SrRaBr4 [#166], neutral strontium vacancy defect, 24-atom simulation cell by ωB97X (remark: doubtful: a hybrid seldom loses a moment, so this one has probably kept a false state from its start) → computed largest spacing between adjacent energy levels near the Fermi level 5.626 eV, net μ_spin per cell 0.000 Bohr magnetons, maximum site-projected spin moment 0.000 Bohr magnetons
PdK2F3Cl [#38] by DFT-r2SCAN → computed largest spacing between adjacent energy levels near the Fermi level 2.270 eV, computed occupied-unoccupied gap 1.693 eV
Ruddlesden-Popper TiSr2O4 [#139], hydrogen replacing oxygen (next to 1 Ti), substituted fraction x = 1/20 by WC → computed largest spacing between adjacent energy levels near the Fermi level 2.344 eV, computed occupied-unoccupied gap 0.000 eV [experiment: undoped TiSr2O4 (I4/mmm): band gap = 3.25 eV (powder, photoelectrochemical photocurrent spectrum)]
2H-GaS, zirconium replacing gallium, substituted fraction x = 1/16 by mTASK → computed largest spacing between adjacent energy levels near the Fermi level 1.343 eV, computed occupied-unoccupied gap 0.000 eV [experiment: undoped GaS (P63/mmc): band gap = 2.5 eV]
ordered Cd0.2Zn0.8S [#8], neutral cadmium self-interstitial, 30-atom simulation cell by DD-r2SCANH (remark: doubtful) → computed largest spacing between adjacent energy levels near the Fermi level 1.859 eV [experiment: Cd0.2Zn0.8S (alloy, F-43m): band gap = 3.25 eV (film, 190 nm, optical absorption)]
Pt3MnO8, neutral oxygen vacancy defect (next to 1 Mn and 2 Pt) in a sheet, 36-atom simulation cell by HISS (remark: not the ground state) → computed largest spacing between adjacent energy levels near the Fermi level 1.657 eV, computed occupied-unoccupied gap 1.657 eV, net μ_spin per cell 9 Bohr magnetons, maximum site-projected spin moment 3.178 Bohr magnetons
MgZn2SSe2 [Cm], Te substituting for Se (site 3 of 4), 1 in 8 by DFT-HSE06 → computed largest spacing between adjacent energy levels near the Fermi level 2.597 eV, computed occupied-unoccupied gap 2.597 eV
AlNaK2P2 [#72] by DFT-HSE06 → computed largest spacing between adjacent energy levels near the Fermi level 2.360 eV, computed occupied-unoccupied gap 2.360 eV
Mg3MoN4 [Pmn21], Ga substituting for Mg (site 1 of 2), 1 in 12 by DFT-r2SCAN → computed largest spacing between adjacent energy levels near the Fermi level 3.096 eV, computed occupied-unoccupied gap 0.000 eV
fergusonite LaNbO4 [C2/c] by DFT-HSE06 (remark: doubtful: this method may have relaxed the cell to another structure than the given one) → computed largest spacing between adjacent energy levels near the Fermi level 5.700 eV, computed occupied-unoccupied gap 5.700 eV [experiment: band gap = 4.35 eV (monoclinic fergusonite, powder, UV-vis diffuse reflectance)]
tetragonal CdCu2GeSe4, ruthenium replacing copper, doped with 6.25% ruthenium by r2SCAN0 (remark: doubtful) → computed largest spacing between adjacent energy levels near the Fermi level 0.707 eV [experiment: undoped CdCu2GeSe4 (tetragonal stannite, I-42m): band gap = 1.2 eV (single crystal, 300 K, optical absorption)]
TiSi4C5 [#44] by DD-r2SCANH → computed largest spacing between adjacent energy levels near the Fermi level 2.171 eV, computed occupied-unoccupied gap 2.171 eV
ordered Ga0.875Al0.125Se [#156], neutral selenium on the gallium site (site 6 of 7), 48-atom simulation cell by DFT (LDA) (remark: doubtful: the moment doesn't fit the electron count, so bands are partly filled on this k-mesh) → computed largest spacing between adjacent energy levels near the Fermi level 0.495 eV, computed occupied-unoccupied gap 0.000 eV
MnMg2BaSe4 [#11], neutral manganese vacancy defect, 32-atom simulation cell by DFT-PBEsol (remark: doubtful: the moment doesn't fit the electron count, so bands are partly filled on this k-mesh) → computed largest spacing between adjacent energy levels near the Fermi level 0.498 eV, computed occupied-unoccupied gap 0.000 eV
alpha-LaB3O6, indium replacing boron (3-fold site), substituted fraction x = 1/12 by HISS (remark: doubtful: the cell isn't fully relaxed) → computed largest spacing between adjacent energy levels near the Fermi level 7.053 eV, computed occupied-unoccupied gap 7.053 eV
ICl [#8] by HSE06+D3 → computed largest spacing between adjacent energy levels near the Fermi level 3.168 eV, computed occupied-unoccupied gap 3.168 eV